Experimentally, NiPtF6 (R-3) has a volume of 12.00 Å³/atom (diffraction). With r²SCAN+U, we obtain for NiPtF6 [R-3] a volume of 12.0 Å³/atom.
Calculations on MgInGaTe4 [I-4] with r²SCAN+rVV10 yield a volume of 33.3 Å³/atom.
With r²SCAN+DMFT at 600 K with U = 6 eV, paramagnetic, we obtain for nickel orthosilicate spinel (u: 6.0, double counting: following, bands: r2scan, kelvin: 600) a paramagnet's gap by DMFT of 4.5 eV, a paramagnet's largest lasting local moment along one axis by DMFT of 1.84 μB and a largest instantaneous local moment along one axis by DMFT of 1.88 μB.
With PBEsol+DMFT at 600 K with a fixed double counting, paramagnetic, we obtain for dinickel nitride (Ni₂N) [P4/mmm] a paramagnet's gap by DMFT of 0.0 eV, a mass enhancement by DMFT of 1.47, an electronic heat capacity coefficient γ by DMFT, per formula unit of 8.1 mJ/(mol K²), a largest instantaneous local moment along one axis by DMFT of 1.10 μB and a paramagnet's largest lasting local moment along one axis by DMFT of 0.17 μB.
With r²SCAN+U, we obtain for Fe₅P₄O₁₆ [P1̄] a shear modulus of 44 GPa and a Young's modulus of 111 GPa.
With r2SCAN, we obtain for Ni₃ScGe₂ [P6₃/mmc] a formation energy of -0.52 eV/atom.
Calculations on Ca3MgFe2(CO3)6 [P-3] with HSE06 yield a calculated band gap of 3.95 eV.
With r²SCAN+rVV10, we obtain for Cs2PbCl6 [Fm-3m] a density of 4.09 g/cm³, an energy above competing phases of -67 meV/atom and a cohesive energy of 3.08 eV/atom.